| formula | symmetry | case | theory | remark | result | experimental value |
|---|---|---|---|---|---|---|
| cubic BiFeO₃ | - | - | TPSS | - | electronic density of states near the Fermi level (within about 0.2 eV) 0.536 states/eV per atom; spin polarization near the Fermi level -63.33 %; largest atomic spin magnetic moment 2.433 μ_B | BiFeO3 (R3c): ordered moment = 3.8 μB (for Fe, approximate) |
| trigonal Zr₂VN₃ | P3̄m1 | - | DFT (LDA) | doubtful | electronic density of states near the Fermi level (within about 0.2 eV) 0.523 states/eV per atom | - |
| monoclinic In₄Al₂P₅Sb | Cm | - | r²SCAN0 | - | calculated direct gap E_g,dir 1.753 eV | - |
| Mo2S3Se | - | sheet, +0.5% biaxial strain in its plane | DFT (PBEsol) | - | calculated direct gap E_g,dir 1.681 eV | - |
| rhombohedral ZnGeN₂ | R3m | ε_biax = -1.6% in the (0001) plane | DFT (PBEsol) | - | (0001) out-of-plane strain 0.869 % | - |
| RbLaF4 | R-3m | - | PBE0@PBE | doubtful: the result may have an error that comes from the set-up or the analysis | calculated direct gap E_g,dir 11.63 eV | - |
| monoclinic PtNi₃SiGe₃ | Pm | - | DFT (PBE) | - | unit-cell parameter a 5.415 Å; b 3.526 Å; length of lattice vector c 5.952 Å; mass density 9.018 g/cm³; average nearest-neighbor distance 2.375 Å; β (conventional cell) 90.44 deg | - |
| cubic Sr₂MnCoO₆ | Fm3̄m | -2.4% axial strain in the [110] direction | SevenNet-l3i5 (machine-learned potential) | doubtful | total energy per atom referenced to zero strain -8.355 meV atom⁻¹; uniaxial normal stress (compression negative) -0.570 GPa | - |
| tetragonal RbLiMgF₄ | P4/mmm | P = 2 GPa | DFT (LDA) | - | average electron effective mass 0.56 m0 | - |
| cubic RhTe | F4̄3m | - | DFT (PBEsol) | - | mass density 7.732 g/cm³; average nearest-neighbor distance 2.524 Å; unit-cell parameter a 5.829 Å; shortest Rh–X distance (X any atom) 2.524 Å | - |
| 1T-SnS₂ | - | ε_biax = +1% in the (0001) plane | DFT (LDA) | without LO-TO splitting | highest phonon wavenumber at q = 0 (without LO–TO splitting) 329 cm^-1 | unstrained SnS2 (P-3m1): highest zone-centre phonon = 339 cm⁻¹ (single crystal, room-temperature far-infrared reflectivity) |
| MgBi | P-6m2 | -2% biaxial strain in the (0001) plane | PET-OMAD-S (machine-learned potential) | - | wavenumber of the lowest-lying optical phonon at the Brillouin zone centre (negative if imaginary) 117.3 cm^-1 | - |